DFT results

Task: estimate the MACE-MPA-0 (machine-learned potential) result for ZrSn3O8 (space group P2).
Answer: formation enthalpy -2.21 eV/atom

Q: What does r2SCAN meta-GGA give for ordered Si₁.₅Ge₀.₅C (space group P3m1, No. 156)?
A: The cell volume per atom is 13.1 Å3/atom.

Q: What does AM05 give for rock-salt GeSe ((001) biaxial strain, ε = +1.5%)?
A: The elastic strain energy is 5.286 meV atom⁻¹ and the average of the two in-plane principal stresses (tension taken as positive) is 2.568 GPa.

Task: estimate the HSE06@PBE result for a two-dimensional (2D) nanosheet of Sb₂SeTe₂ (remark: doubtful).
Answer: electron affinity (EA) 4.35 eV

Task: estimate the MACE-MPA-0 (machine-learned potential) result for La2PbZrO6 (space group R32).
Answer: softest optical mode frequency at q = 0 (negative if unstable) -248.5 cm-1

Q: What does mBJ give for MgZn₂O₃ (space group Imm2, No. 44) ((001) biaxial strain, ε = +1%)?
A: The calculated direct gap Eg,dir is 3.219 eV.
Experimentally, MgZn2O3 (alloy, P63mc) has a band gap of 3.99 eV (film, optical transmission).

Q: What does GGA-PBEsol give for Hf₂Ta₃C₅ (space group R3̄m, No. 166) (ε_[11̄00] = +1%, uniaxial)?
A: The lattice parameter a is 3.210 angstrom, the unit-cell parameter c is 38.97 angstrom, the mass density is 13.83 g cm⁻³, the mean nearest-neighbour distance is 2.246 angstrom, the minimum first-shell distance around C is 2.229 angstrom and the d_max from C to its first coordination shell is 2.309 angstrom.

Task: estimate the DFT-LDA result for MnCo2 (space group P-3m1) (+2% uniaxial strain along [1-100], other dimensions held).
Answer: DOS near EF (about ±0.2 eV) 1.618 states/eV per atom, Fermi-surface average of vF 2.756 10⁵ m/s, elastic strain energy 7.003 meV atom⁻¹ and uniaxial stress (tension positive) 11.05 GPa

Task: estimate the rSCAN result for Li₇TaAs₄ (space group C2/c, No. 15).
Answer: me* 0.70 m_e

Task: estimate the MACE-MPA-0+D3(BJ) (machine-learned potential) result for CuMn₂BiTe₄ (space group Cm, No. 8) ((010) biaxial strain, ε = +4.5%) (remark: doubtful: it relaxed to a cell whose proportions differ from the given one's by over 8%).
Answer: average of the two in-plane principal stresses (tension taken as positive) 0.311 GPa

Task: estimate the DFT-LDA result for PCl3 (space group P63).
Answer: cell volume per atom 22.6 Å3/atom

Task: estimate the AM05 result for Cd₃PbTe₄ (space group Amm2, No. 38).
Answer: softest optical mode frequency at q = 0 (negative if unstable) 10.92 cm-1